Computed values

compound & symmetry & system & lab value & method & result \\
\hline
Rb$_{2}$PtAs$_{2}$ & No. 63 & - & - & r2SCAN+rVV10 & incompressibility 24 GPa \\
Hf$_{2}$Ti$_{2}$N$_{3}$ & No. 12 & - & - & r2SCAN+rVV10 & incompressibility 236 GPa \\
cubic perovskite caesium calcium fluoride & - & - & shear modulus = 30.6 GPa (Voigt average of measured elastic constants) & r²SCAN & shear elastic modulus 31 GPa; Young's modulus E 78 GPa \\
KAgBiCl5 & P-1 & no spin & - & HSEsol & calculated E$_{g}$ 3.43 eV \\
CdZn3S4 & I-42m & - & - & r²SCAN & incompressibility 73 GPa \\
Sc$_{3}$WO$_{7}$ & No. 20 & - & - & r²SCAN & heat of formation -3.26 eV per atom \\
BaMg$_{6}$Ge$_{2}$ & No. 123 & - & - & r²SCAN & atomic volume 23.9 A^3/atom \\
ScPtSi & No. 62 & - & - & r2SCAN+rVV10 & shear elastic modulus 69 GPa; Young's modulus E 182 GPa \\
CuAu-ordered GaAs$_{0.5}$P$_{0.5}$ & No. 115 & (112)-oriented surface, against: water & - & band alignment in DD-RSH-CAM (as a correction to r2SCAN) & CBM energy above the H⁺/H₂ level at pH 7 (DD-RSH-CAM) 0.45 eV; DD-RSH-CAM driving force for water oxidation at pH 7 0.24 eV; limiting driving force for water splitting at pH 7 (DD-RSH-CAM) 0.24 eV \\
Ba2Pd5Sn3 & Ibam & (010) surface & - & r²SCAN & E$_{surf}$ 0.77 J/m² \\
Mg$_{2}$AuInTe$_{4}$ & No. 121 & - & - & an optimally tuned hybrid (PBE-based) & tuned short-range Fock exchange fraction α 33.0 %; spread of the Wannier function used for tuning 7.47 Å² \\
MgHg2S3 & Imm2 & (010) surface & - & r2SCAN+rVV10 & electron affinity E$_{ea}$ calculated with a semilocal XC functional 5.41 eV; ionization energy (IE) calculated with a semilocal XC functional 6.34 eV \\